PBE predicts that hexagonal Gd2O3 (-3% axial strain along [11-20] at fixed cross-section) has a max. atomic spin moment ms of 6.877 μB.

r2SCAN gives ordered Sn0.5Ge0.5Te (space group C2/m) (ε_biax = -1.5% in the (100) plane) a V/N of 29.2 Å³/atom.

r²SCAN+D3(BJ)-ATM gives ZrGeO4 (space group P2/c) a ΔEf of -2.66 eV per atom.

PBE+D3(BJ) predicts that MgPbCl2Br2 (space group Cm) has a ΔEf of -1.49 eV per atom.

PBE+D3(BJ) gives wurtzite CdTe a theoretical Eg of 0.72 eV. In experiments on CdTe (wurtzite, P63mc), the band gap is 1.53 eV (nanostructure, micro-photoluminescence).

PBE predicts that ZrNbN2 (zirconium niobium nitride) (space group P-6m2) (+1.5% uniaxial deformation along [11-20]) (remark: without LO-TO splitting) has a highest phonon wavenumber at q = 0 (without LO–TO splitting) of 623 cm⁻¹.

SevenNet-0 (machine-learned potential) gives Cu2SnGeO6 (space group R3) a lowest zone-center optical phonon frequency (negative if imaginary) of 68.59 cm⁻¹.

PW91 predicts that Cd2Hg2STe3 (space group Pm) (ε_biax = +1.2% in the (100) plane) has an elastic strain energy of 1.123 meV atom⁻¹ and a ⟨σ∥⟩ (tension positive) of 0.429 GPa.

PW91 gives IrPt3GeSi3 (space group Pm) a theoretical Eg of 0.00 eV.

r2SCAN gives the Lu-Ir-Cu-Zn compound Lu4IrCuZn2 (space group R-3m) (remark: doubtful) a N(E) within ~0.2 eV of EF of 0.382 states/eV per atom.

PBEsol gives LiAlS2 (lithium aluminum sulfide) (space group P3m1) (+3% biaxial (0001) strain at constant perpendicular cell length) a lowest zone-center optical phonon frequency (negative if imaginary) of 91.83 cm⁻¹.

PBE gives the Mn-Ir-Al compound MnIrAl2 (space group P4/mmm) (keeping the MnNiAl2 lattice) a magnetic moment of 0.38 μB per atom.